Simulation summary

Compound, Symmetry, System, Theory, Remark, Result, experiment
Li2Au, Immm, -, r2SCAN, -, density of states within about 0.2 eV of the Fermi level 0.257 states/eV per atom; mean Fermi velocity 8.449 10⁵ m/s, -
InAl5As4P2, P3m1, at 6 GPa, HSE06, -, change in volume -6.537 %, -
Ga4CoIrSc2, Amm2, "+2% biaxial strain in the (001) plane, other dimensions held", r2SCAN, -, "density of states within about 0.2 eV of the Fermi level 0.628 states/eV per atom; energy relative to the unstrained cell 10.88 meV/atom; mean in-plane stress, positive in tension 5.527 GPa", -
VIn3O7, R3m, -2% biaxial strain in the (0001) plane, rVV10, -, theoretical band gap 2.50 eV, -
Pt3RuZr2Si4, P-4m2, at 15 GPa, SG4, -, density of states within about 0.2 eV of the Fermi level 0.328 states/eV per atom, -
Pb6GeSi5, P3m1, on the lattice of Sn6GeSi5, r2SCAN, -, mean distance to the nearest neighbour 2.525 Å; mean distance from the Pb site to its 4 nearest neighbours 2.707 Å, -
ordered Ga0.6Al0.4As, I-4m2, -1.5% uniaxial strain along [100], TPSS, -, "hole mass (harmonic mean over directions) 0.157 m_e; energy relative to the unstrained cell 1.896 meV/atom; uniaxial stress, positive in tension -1.697 GPa", -
LaRbS2, R-3m, -, PET-OMAD-S (machine-learned potential), -, bulk modulus 33 GPa, -
Hf3TaSn2, P-3m1, -, PBEsol, -, density of states within about 0.2 eV of the Fermi level 0.513 states/eV per atom; shear modulus (Hill average) 44.07 GPa; Young's modulus (Hill average) 119.4 GPa; elastic constant C11 212.7 GPa; elastic constant C12 116.5 GPa; elastic constant C13 80.17 GPa, -
Ag4Mg2Ca, I4/mmm, -, r2SCAN, doubtful, density of states within about 0.2 eV of the Fermi level 0.339 states/eV per atom, -
ZrMgTe2, P6_3/mmc, -, r2SCAN, -, hole mass (harmonic mean over directions) 0.684 m_e; shear modulus (Hill average) 37.62 GPa; Young's modulus (Hill average) 95.45 GPa; elastic constant C11 105.2 GPa; elastic constant C12 40.03 GPa, -
Ga3Ti, Pm-3m, -, PBEsol+DMFT, -, largest lasting moment of a d shell in the paramagnet 0.130 μB; largest instantaneous moment of a d shell 1.639 μB; mass enhancement of the quasiparticles 1.109, -
PdMn, P4/mmm, -0.75% uniaxial strain along [001], PBEsol, -, mean transverse strain 0.326 %, -
TeSeO4, C2, -, HSE06+D3(BJ), -, theoretical band gap 3.13 eV, -
MoS2, P-6m2, -, HSE06+D3(BJ), -, theoretical band gap 1.77 eV, -
3R-Ta2CS2, R-3m, "+3% biaxial strain in the (0001) plane, other dimensions held", OFR2, -, density of states within about 0.2 eV of the Fermi level 0.293 states/eV per atom, -
Sn6NO, R-3, -, r2SCAN+rVV10, doubtful: it includes the strain energy of another functional's geometry, formation energy 0.18 eV per atom, -
BiBaN3, Pm-3m, on the lattice of BaBiO3, MACE-MPA-0 (machine-learned potential), -, bulk modulus 80 GPa, -
Ni2AuCuIn8, P422, +0.75% shear strain between [001] and [110], r2SCAN, -, theoretical band gap 0.00 eV, -
stannite MnCu2GeSe4, -, -, HSE06, -, formation energy -0.54 eV per atom, -
AgHfGe2, P4/nmm, -, AM05, -, density of states within about 0.2 eV of the Fermi level 0.386 states/eV per atom, -
NiPbC2O6, R-3m, -, PBEsol, -, formation energy -1.22 eV per atom, -
Au4NiGa, Cmmm, -, r2SCAN, -, volume 15.9 Å³ per atom, -
ZrTaNb, P3m1, -2.4% biaxial strain in the (0001) plane, r2SCAN, -, volume 19.1 Å³ per atom, -
ScBiTe3, R3m, -, r2SCAN, -, formation energy -0.40 eV per atom, -
Pd4MoTi, C2/m, -, MACE-MPA-0 (machine-learned potential), without LO-TO splitting, highest zone-center phonon frequency 191 cm⁻¹, -
C4H7BrINTe2, Cc, at 6 GPa, LDA, -, theoretical band gap 1.24 eV, -
Zr2NbCr3N6, P3m1, -, PET-OMat-S (machine-learned potential), -, shear modulus (Hill average) 116.4 GPa; Young's modulus (Hill average) 294.4 GPa; elastic constant C11 383.2 GPa; elastic constant C12 117.2 GPa; elastic constant C13 150.7 GPa; elastic constant C33 286.6 GPa, -
Al5CoRu5Nb, I-4m2, at 6 GPa, HSE12s, -, density of states within about 0.4 eV of the Fermi level 0.311 states/eV per atom, -
B35 FeGe, -, -, r2SCAN, -, lattice constant a 4.987 Å; lattice constant c 4.111 Å; density 7.228 g/cm³; mean distance to the nearest neighbour 2.499 Å; shortest distance from Fe to its first shell of neighbours 2.493 Å; longest distance from Fe to its first shell of neighbours 2.510 Å, "a = 4.993, c = 4.053 Å (B35 (CoSn-type) kagome, single crystal, 270 K, synchrotron single-crystal XRD)"
Ag3Cd, P6_3/mmc, -, r2SCAN, -, density of states within about 0.2 eV of the Fermi level 0.241 states/eV per atom, -
low-temperature monoclinic BiBaO3, P2_1/c, +3.6% shear strain between [010] and [100], HSE06, "doubtful: the step to a band edge, which was taken from another method's bands, may not hold here", theoretical band gap 0.55 eV, -